Ta7Ir6(10-11) surface (R-3m), d_slab = 4.5 Å by HSE (remark: doubtful: it includes the strain energy of another functional's geometry) → γ_surf 3.04 J/m^2
ScHfIr2 (P4/mmm), (110) surface, 8.8 Å film by optB88-vdW (remark: doubtful: it includes the strain energy of another functional's geometry) → γ_surf 1.97 J/m^2
Sc4CoZnGa2 (R-3m), Ga_Sc^{0} center (14-fold site), 32-site supercell by r²SCAN → average outward displacement of the defect's nearest neighbors -0.045 Å, max. displacement of host atoms 0.069 Å
TaMoSi(100) surface (Pnma), d_slab = 10.2 Å by r²SCAN → mean distance to the closest neighbouring atom 2.502 Å, slab thickness between the outermost nuclei 8.951 Å, separation of the closest pair of atoms 2.367 Å
NbW2ReSe8 (Imm2) by HSE06+D3(BJ) → computed largest energy gap near the Fermi level 1.161 eV, computed energy gap between occupied and unoccupied states 1.161 eV
FeRhPdZn (F-43m) by OFR2 → computed band-gap energy 0.00 eV
Au2Ag7Ga2 (C2/m), (110) surface, 13.9 Å film by HISS → computed band-gap energy 0.00 eV
C40 NbSi2(0001) surface, d_slab = 13.1 Å by GGA-PBEsol → γ_surf 2.52 J/m^2
LaYGa2Al2 (P-3m1), La_i^{0} center, 24-site supercell by r²SCAN → max. displacement of host atoms 0.770 Å
trirutile-type MgBi₂O₆, Ir dopant on a Bi site, 1 in 8 by DFT-LDA (remark: doubtful: it includes the strain energy of another functional's geometry) → substitutional energy 0.53 eV
Cs2TlAs (Amm2) by MACE-MPA-0 (machine-learned potential) → formation energy per atom -0.29 eV per atom
SnSe3(100) surface (P21/m), d_slab = 11.1 Å by GGA-PBEsol → γ_surf 0.19 J/m^2
Al8AsSb7 (P3m1), B_Al center (site 6 of 8), 1 in every 32 substituted by N12 → computed energy gap between occupied and unoccupied states 0.192 eV
AgGaO2 (Pna21) by r²SCAN → a 5.516 Å, b 7.161 Å, lattice parameter c 5.517 Å, theoretical density 6.387 g/cc, mean distance to the closest neighbouring atom 1.958 Å, separation of the closest pair of atoms 1.836 Å [measured: a = 5.562, b = 7.147, c = 5.469 Å (293 K, diffraction, on the paper's own axes)]
HgZn4Se2Te3(11-20) surface (R3m), d_slab = 6.3 Å by AM05 → ionization potential (IP) 5.23 eV
β-TaNO (P21/c), (110) surface, 7.0 Å film by GGA-PBEsol → computed smallest direct gap 1.858 eV [measured: bulk TaNO (P21/c): smallest direct gap = 2.67 eV (powder, optical)]
wolframite-type GaTaO4 (P2/c), Bi substituting for Ta, 1 in 8 by r²SCAN → a 4.611 Å, b 5.589 Å, lattice parameter c 4.983 Å, average distance from the dopant site to its 6 nearest neighbors 2.096 Å, lattice volume change on a per-atom basis 0.964 %
CsCl-type RuSi by DFT-LDA → electronic DOS in a window of about ±0.4 eV centered on the Fermi energy 0.165 states/eV per atom
Cu3Sn (P63/mmc), W_Cu center, 1 in every 18 substituted by HSE → electronic DOS in a window of about ±0.4 eV centered on the Fermi energy 0.274 states/eV per atom
double perovskite Ca2FeOsO6(010) surface (P21/c), d_slab = 8.3 Å by r²SCAN (remark: doubtful: the run may have ended in a false, metastable or unconverged electronic or spin state) → magnetic moment 0.78 μ_B/atom
MnAl, slab cut parallel to the (100) plane, about 8 Å thick, orientation given in the ordered crystal's axes, with tin in place of the outermost aluminum by r²SCAN → computed band-gap energy 0.00 eV
PbGeSi7C (Pm) by r²SCAN → theoretical density 4.055 g/cc, mean distance to the closest neighbouring atom 2.249 Å, a 6.664 Å, b 3.821 Å, lattice parameter c 15.87 Å, β angle of the conventional unit cell 98.13 °
scheelite-type CaMoO4 (I41/a), Lu substituting for Ca, 25% Lu by WC → cell spin magnetic moment 0.995 μ_B, maximum local spin moment 0.277 μ_B
MnCu3Al4(110) surface (P4/mmm), d_slab = 8.2 Å by GGA-PBEsol → electronic DOS in a window of about ±0.2 eV centered on the Fermi energy 0.331 states/eV per atom, spin polarization ratio near the Fermi energy -24.68 %, maximum local spin moment 2.814 μ_B
Ca4Mg (P-421c), (001) surface, 7.7 Å film by WC → electronic DOS in a window of about ±0.2 eV centered on the Fermi energy 1.152 states/eV per atom
Ti2Pt(100) surface (I4/mmm), d_slab = 11.0 Å by GGA-PBEsol → computed band-gap energy 0.00 eV
NaFeGe2O6 pyroxene(001) surface, d_slab = 10.5 Å by HSE (remark: not the ground state) → magnetic moment 0.50 μ_B/atom
TaNbCN (P3m1) by MACE-MPA-0 (machine-learned potential) → elastic tensor component C44 61.21 GPa, Voigt-Reuss-Hill Poisson ratio ν_VRH 0.334, vL (polycrystal) 6.257 km s⁻¹, polycrystalline shear wave velocity 3.121 km s⁻¹, Debye temperature from elastic wave velocities 464.4 K
TaMnIr2 (P4/mmm), Ta_Mn^{0} center, 32-site supercell by MS-B86bl → electronic DOS in a window of about ±0.4 eV centered on the Fermi energy 0.650 states/eV per atom, spin polarization ratio near the Fermi energy -25.22 %, cell spin magnetic moment 12.97 μ_B, maximum local spin moment 2.529 μ_B
Cs3Bi2Cl9(0001) surface (P321), d_slab = 9.4 Å by PBEsol+D3 → electron affinity (EA) 3.23 eV
Ag2CdP2S6, P_Ag^{0} center in a sheet, 33-site supercell by HISS → computed largest energy gap near the Fermi level 2.478 eV, computed energy gap between occupied and unoccupied states 2.478 eV
Cu3Al4 (R3m) by r²SCAN → mean atomic volume 13.8 Å3/atom